First-principles data

tetragonal BeSe (No. 136) by PBEsol (remark: doubtful: two programs disagree under PBEsol) => mean linear expansion coefficient α at 300 K 6.059 10⁻⁶/K, mode-averaged Grüneisen parameter at T = 300 K 0.702
tetragonal Ni<sub>2</sub>NbSi<sub>2</sub> (No. 139) by r2SCAN (remark: without LO-TO splitting) => maximum zone-center phonon frequency (no LO-TO splitting) 550 1/cm
rhombohedral ZnCd<sub>5</sub>SSe<sub>5</sub> (No. 146), (0001) in-plane biaxial strain of +1% by rev-vdW-DF2 => calculated band gap 0.61 eV
orthorhombic Y<sub>2</sub>Se<sub>2</sub>Te (No. 71) by r2SCAN => calculated band gap 1.85 eV
orthorhombic BiAuOS (No. 67) by LDA => bulk modulus B 103 GPa
tetragonal GaRu<sub>2</sub>YSi (No. 107) by PBEsol => elastic tensor component C<sub>33</sub> 183.3 GPa, elastic tensor component C<sub>44</sub> 38.02 GPa, polarization-averaged intraband plasma energy 2.687 eV, basal-plane Drude plasma energy ħω_p 3.143 eV, c-axis Drude plasma frequency 1.380 eV, direction-averaged resistivity scaling figure of merit (ρ<sub>0λ</sub>) 24.36 10⁻¹⁶ Ω m²
VAu (P21/m) by r2SCAN => lowest zone-centre optic mode frequency (negative when imaginary) 36.02 1/cm
tetragonal PdTi<sub>2</sub>Mg<sub>2</sub> (No. 139) by HSE06 => formation energy from the elements -0.07 eV per atom
cubic NiScLiSi (No. 216), (001) in-plane biaxial strain of -1.2% by PET-OMat-S (machine-learned potential) => V/N 13.1 Å^3/atom
tetragonal Pb<sub>2</sub>BeMgAs<sub>4</sub> (No. 82) by rSCAN (remark: doubtful: the gap is so narrow that the bands may be crossed or inverted) => calculated E<sub>g</sub> (direct) 0.032 eV
Cu2HgBrCl2I (P1) by PBEsol => orientationally averaged effective hole mass (harmonic average) 0.672 m₀, Voigt–Reuss–Hill shear modulus 7.81 GPa, VRH-averaged elastic modulus E 20.79 GPa, ω<sub>max</sub>(Γ) of the simulation cell 245.4 1/cm, energy of mixing ΔE<sub>mix</sub> (reference states: Cu<sub>2</sub>HgBr<sub>3</sub>I and Cu<sub>2</sub>HgCl<sub>3</sub>I, both in space group P1) -0.190 meV/atom, Hill-averaged Poisson ratio 0.330
orthorhombic IrPtMo<sub>5</sub>Nb (No. 25) by PBEsol => bulk modulus B 283 GPa
paramontroseite VO<sub>2</sub> (No. 62), (010) in-plane biaxial strain of +1.2% by HSE06 => V/N 11.0 Å^3/atom [experiment: unstrained VO2 (Pnma): volume = 11.21 Å³/atom (diffraction)]
Cd3Hg2Se2Te3 (R3m) by PBEsol => elastic tensor component C<sub>44</sub> 12.37 GPa, Hill-averaged Poisson ratio 0.357, speed of sound (longitudinal, polycrystalline) 3.090 km/s, aggregate shear-wave velocity V<sub>S</sub> 1.456 km/s, θ<sub>D</sub> from elastic constants 154.0 K
rhombohedral ZnSiN<sub>2</sub> (No. 166), ε_[11-20] = +0.5%, uniaxial by r2SCAN => cell length c 14.90 Å, ρ<sub>calc</sub> 5.872 g/cm^3, average distance from each atom to its closest neighbor 1.981 Å, shortest Si–neighbor distance in the first coordination shell 1.910 Å, longest center-to-vertex distance in the Si coordination polyhedron 1.921 Å, mean transverse strain ε<sub>trans</sub> -0.102 %
ZrP2O6F2 (P-3m1), +3% biaxial strain in the (0001) plane, other dimensions held by r²SCAN+D3(BJ) => E<sub>strain</sub> 16.69 meV/atom, mean in-plane stress (negative in compression) 6.246 GPa